{"formula": "O7PbPdPr2", "sg": "Imma", "xc": "r2SCAN", "remark": "4f levels left out", "theoretical least direct gap [eV]": 1.34}
{"formula": "Al3C3Dy", "sg": "Pnma", "xc": "HSE06", "remark": "4f levels left out", "theoretical least direct gap [eV]": 0.85, "theoretical band gap with spin-orbit coupling [eV]": 0.66}
{"formula": "CrSi2N4", "sg": "R3m", "xc": "HSE06", "theoretical least direct gap [eV]": 1.70}
{"formula": "BiO4Ta", "sg": "Pnna", "experiment": "BiO4Ta (phase not stated): density = 9.149 g/cm³ (from XRD lattice parameters); BiO4Ta (P-1): band gap = 3.06 eV (powder, UV-vis diffuse reflectance)", "xc": "HSE06", "theoretical least direct gap [eV]": 4.57, "density [g/cm³]": 9.04, "energy above competing phases [meV/atom]": -34}
{"formula": "Cs3InO6", "sg": "R32", "xc": "HSE06", "theoretical least direct gap [eV]": 4.46, "theoretical band gap with spin-orbit coupling [eV]": 4.43}
{"formula": "Al3CaLaO7", "sg": "P21", "xc": "HSE06", "theoretical least direct gap [eV]": 6.18, "density [g/cm³]": 3.93, "energy above competing phases [meV/atom]": -4}
{"formula": "AcF5Rb2", "sg": "Cmcm", "xc": "PBE0", "theoretical least direct gap [eV]": 8.23, "theoretical band gap with spin-orbit coupling [eV]": 8.05, "density [g/cm³]": 5.05, "energy above competing phases [meV/atom]": 72}
{"formula": "As2HfO7", "sg": "P21", "xc": "r2SCAN", "theoretical least direct gap [eV]": 4.82}